C10H8N2 (P21/c): calculated and measured properties

Volume: calculated: BEEF-vdW 11.56 Å³/atom; PET-MAD-S 1.6+D3(BJ) (machine-learned potential) 10.19 Å³/atom; r2SCAN+rVV10 10.07 Å³/atom; HSE06+D3 10.51 Å³/atom; r2SCAN+rVV10+SOC 10.07 Å³/atom; r2SCAN+D3(BJ) 10.15 Å³/atom; rVV10 10.08 Å³/atom; DFT (LDA) 9.212 Å³/atom | expt.: 10.67 Å³/atom (100 K, diffraction)